Computed values

Task: estimate the MACE-MPA-0 (machine-learned potential) result for C4 V1 W1 Zr2 (R-3m).
Answer: bulk modulus 309 GPa

Q: What does r2SCAN+D3(BJ) give for Cl2 H1 Y1 (P6₃/mmc) (+1% uniaxial strain along [1-100], other dimensions held)?
A: The mean NN distance is 2.467 angstrom, the shortest Y nearest-neighbour distance is 2.159 angstrom and the maximum first-shell bond length around yttrium is 2.172 angstrom.

Q: What does r²SCAN give for Fe2 Mn1 Ti3 (P4/mmm) (remark: doubtful)?
A: The electronic density of states near the Fermi level (within about 0.2 eV) is 0.391 states/eV per atom and the maximum spin magnetic moment on a single atom is 1.519 Bohr magnetons.

Q: What does GAM give for BaSrW2O8 (I-4)?
A: The E_f is -2.35 eV/atom.

Task: estimate the BEEF-vdW result for RhCuAl4 (C2/m).
Answer: volume per atom 14.5 Å^3/atom

Task: estimate the r²SCAN result for Co6 N1 (P-31m) (spins alternating (0001) planes).
Answer: net spin moment 0.00 μ_B/atom

Q: What does HSE06 give for ordered Sn₀.₃Ge₀.₄Si₀.₃ (Imm2) (+1.5% biaxial strain in the (001) plane)?
A: The computed minimum direct band gap is 0.516 eV, the E_strain is 4.979 meV per atom and the avg. in-plane stress (+ = tension) is 1.817 GPa.

Q: What does SOGGA give for C26H12Br4GaS14 (P21/m)?
A: The computed VBM–CBM gap is 0.00 eV.

Task: estimate the Stillinger-Weber (force field) result for ordered Hg₀.₂Cd₀.₈Te (R3m).
Answer: arithmetic mean of the Voigt and Reuss shear moduli 18.73 GPa, Young's modulus E in the Hill approximation 49.00 GPa, elastic stiffness constant C11 69.74 GPa, elastic stiffness constant C12 30.23 GPa, elastic stiffness constant C13 27.73 GPa and elastic stiffness constant C33 72.14 GPa

Q: What does PBEsol+SOC give for Fe₂AlB₂ MAB phase?
A: The net spin moment is 0.47 μ_B/atom.
Experiment gives Fe2AlB2 (Cmmm) a net moment of 0.48 μB/atom (at 2 K, by magnetometry, on a single crystal).

Q: What does AM05 give for Ca2 Cu1 Fe2 (Immm) (remark: not the ground state)?
A: The electronic density of states near the Fermi level (within about 0.2 eV) is 1.287 states/eV per atom, the near-EF spin polarization is -67.40 % and the maximum spin magnetic moment on a single atom is 2.303 Bohr magnetons.

Q: What does PBEsol+D3(BJ) give for Ba1 F1 Ga1 Mg2 O4 (I4/mcm) (remark: doubtful: it includes the strain energy of another functional's geometry)?
A: The E_f is -2.72 eV/atom.

Task: estimate the rVV10 result for ordered NbBr₃.₅Cl₀.₅ (Cm).
Answer: me* 1.77 m_0

Q: What does PBEsol+SOC give for CeSn (Pm-3m)?
A: The net spin moment is 0.61 μ_B/atom.

Q: What does HSE06+D3 give for C₈H₁₆N₂O₈S₂ (P-1) (at 1.5 GPa)?
A: The unit-cell edge length a is 5.176 angstrom, the cell parameter along the b axis is 6.362 angstrom, the unit cell dimension c is 10.15 angstrom, the density ρ is 1.795 g cm⁻³, the mean NN distance is 1.140 angstrom and the shortest H nearest-neighbour distance is 1.023 angstrom.
Experimentally, C8H16N2O8S2 (P-1) has a = 5.275, b = 6.651, c = 10.44 Å (single crystal, 295 K, single-crystal X-ray diffraction, on the paper's own axes).

Task: estimate the BEEF-vdW result for Al2 Ir1 Ni3 Pt6 (P3m1).
Answer: computed VBM–CBM gap 0.00 eV

Task: estimate the MACE-MPA-0 (machine-learned potential) result for Fe2 N1 Ni1 Pt1 (P4/mmm) (at 10 GPa).
Answer: volume per atom 10.6 Å^3/atom

Q: What does WC give for β-HgS (F-43m) (-1.2% uniaxial strain along [111])?
A: The E_strain is 0.747 meV per atom and the σ_uniaxial (tensile > 0) is -0.731 GPa.

Task: estimate the HSE12 result for Bi1 Li1 O1 Se1 (P4/nmm).
Answer: computed VBM–CBM gap 2.24 eV

Q: What does WC give for lead carbonate (R32)?
A: The volume per atom is 14.8 Å^3/atom.
In the lab, PbCO3 (Pnma) shows a volume of 13.54 Å³/atom (diffraction).

Q: What does HSE06 give for FeCo6Ga3 (P21/m) (-1.5% uniaxial strain along [100])?
A: The electronic density of states near the Fermi level (within about 0.4 eV) is 0.284 states/eV per atom, the near-EF spin polarization is -16.16 % and the maximum spin magnetic moment on a single atom is 3.253 Bohr magnetons.

Task: estimate the MACE-MPA-0 (machine-learned potential) result for Al7 Li1 Sr2 (P-4m2).
Answer: arithmetic mean of the Voigt and Reuss shear moduli 29.29 GPa, Young's modulus E in the Hill approximation 73.32 GPa, elastic stiffness constant C11 82.48 GPa, elastic stiffness constant C12 25.12 GPa, elastic stiffness constant C13 36.25 GPa and elastic stiffness constant C33 83.92 GPa

Q: What does r2SCAN+D3(BJ) give for Magnéli phase V₈O₁₅ (+1.5% uniaxial strain along [010])?
A: The electronic density of states near the Fermi level (within about 0.4 eV) is 0.400 states/eV per atom, the near-EF spin polarization is 99.81 % and the maximum spin magnetic moment on a single atom is 1.213 Bohr magnetons.

Q: What does HSEsol+SOC give for NaBa4Ta3O12 (Im-3m) (+3% shear strain between [110] and [001]) (remark: doubtful: the result may have an error that comes from the set-up or the analysis)?
A: The me* is 0.75 m_0.